{"compound": "Mn3O7", "space_group": "P-1, triclinic", "method": "r2SCAN+U", "atomic volume [Å³/atom]": 11.3}
{"compound": "cubic inverse perovskite Ca3SiO", "method": "r²SCAN", "atomic volume [Å³/atom]": 20.7, "expt.": "Ca3SiO (Pnma): volume = 20.98 Å³/atom (diffraction)"}
{"compound": "Rb2Y2SnS6", "space_group": "P-31m, trigonal", "method": "r²SCAN", "atomic volume [Å³/atom]": 28.8}
{"compound": "antifluorite Be2Si", "method": "LAK", "atomic volume [Å³/atom]": 12.3}
{"compound": "CaB2S4", "space_group": "I-4, tetragonal", "method": "r²SCAN", "atomic volume [Å³/atom]": 17.9}
{"compound": "ScMgPt2", "space_group": "P4/mmm, tetragonal", "method": "r²SCAN", "atomic volume [Å³/atom]": 16.6}
{"compound": "TlF (thallium(I) fluoride)", "space_group": "P63/mmc, hexagonal", "method": "r2SCAN+rVV10", "atomic volume [Å³/atom]": 25.0, "expt.": "TlF (Pma2): volume = 20.52 Å³/atom (diffraction)"}
{"compound": "BeB", "space_group": "Pm-3m", "system": "no spin", "method": "GGA-PBE", "atomic volume [Å³/atom]": 6.9}
{"compound": "CaAl2C2", "space_group": "P-3m1", "method": "HSE", "atomic volume [Å³/atom]": 12.9}
{"compound": "GeVO4", "space_group": "I41md", "method": "r2SCAN+U", "atomic volume [Å³/atom]": 9.6}
{"compound": "Rb2Pt3Te4", "space_group": "Fddd, orthorhombic", "method": "r2SCAN+rVV10", "atomic volume [Å³/atom]": 31.0}
{"compound": "Zr2AuAl6", "space_group": "Cmmm, orthorhombic", "system": "nonmagnetic calculation", "method": "r²SCAN", "atomic volume [Å³/atom]": 18.1}